Simulation summary

GGA-PBEsol gives ZnHfSb in P4/nmm an atomic volume of 20 Å^3/atom.

GGA-PBEsol predicts that Al3BP3As in Pmm2 ((001) in-plane biaxial strain of -1%) (remark: without LO-TO splitting) has a highest Γ-point phonon frequency of 649 cm-1.

Experimentally, CuS2 (P21) has a volume of 15.50 Å³/atom (293 K, diffraction). PET-MAD-S 1.6 (machine-learned potential) predicts that CuS2 in Pnnm has an atomic volume of 16 Å^3/atom.

vdW-DF-cx gives RuCo3Al4 in P4/mmm an atomic volume of 12 Å^3/atom.

r2SCAN+rVV10 predicts that NbVMn2 in Fm-3m (remark: doubtful) has a ⟨vF⟩ of 3.865 10⁵ m/s.

As measured, InSe (P-6m2) at ambient pressure has a band gap of 1.31 eV (4 K, near-band-edge photoluminescence peak). HSE06+D3(BJ) gives ε-indium monoselenide (6 GPa) a calculated Eg of 1.4 eV.

In experiments on Sb2Te3 (phase not stated), the band gap is 0.3 eV (thermal gap, slowly crystallized samples; zero gap also reported). r2SCANh gives antimony telluride in Pnma a calculated Eg of 1.0 eV.

In the lab, PbCl2 (orthorhombic, Pnma) at ambient pressure shows a bulk modulus of 28.94 GPa (single crystal, 298 K, adiabatic, Hill average from single-crystal elastic constants, Brillouin scattering). GGA-PBEsol gives cotunnite (PbCl2) in Pnma (at 4 GPa) a bulk modulus B of 55 GPa.

r²SCAN predicts that magnesium germanium arsenide in I-42d has an atomic volume of 25 Å^3/atom.

r2SCAN+SOC predicts that ZrV2Ru3 in P4/mmm has an atomic volume of 15 Å^3/atom.

rev-vdW-DF2 predicts that TaZrCGe in P-6m2 has an atomic volume of 15 Å^3/atom.

PET-MAD-S 1.6 (machine-learned potential) gives PbGe3Te8 in P422 a heat of formation of 0.0 eV atom⁻¹.

GGA-PBEsol gives TiAl6 in C2/m a λ of 0.672 and an electron mean free path at room temperature of 4.320 nm.

rev-vdW-DF2 gives Ba4SrTe5 in R-3m a θD from elastic constants of 190.6 K.

GGA-PBEsol predicts that Rh2Cu in I4/mmm has a mean density of states in a window of roughly ±0.2 eV centred on EF of 1.394 states/eV per atom, a ⟨vF⟩ of 3.247 10⁵ m/s, a ħω_p (directional average) of 6.273 eV, a Drude ħω_p (ab-plane component) of 6.308 eV, a bare c-axis plasma frequency ωp,c of 6.203 eV and a direction-averaged ρλ of 5.135 10⁻¹⁶ Ω m².

r²SCAN predicts that YLuAl6 in P-6m2 has a theoretical density of 4.654 g/cc, a ⟨dNN⟩ of 2.818 angstrom, a unit cell dimension a of 6.206 angstrom, a length of lattice vector c of 4.554 angstrom and a mean Lu-site bond distance (CN = 12) of 3.065 angstrom.